Computed values

- CdCl2 (cadmium chloride) in R-3m, No. 166, isolated sheet, 5-layer: HSE06@PBE calculated band gap 4.84 eV; vs experiment: bulk CdCl2 (R-3m): band gap = 6.4 eV (single crystal, near-normal-incidence reflectance)
- Sb2SSeTe in R3m, No. 160, isolated sheet, 2-layer: HSE06@PBE (remark: doubtful) electron affinity 4.28 eV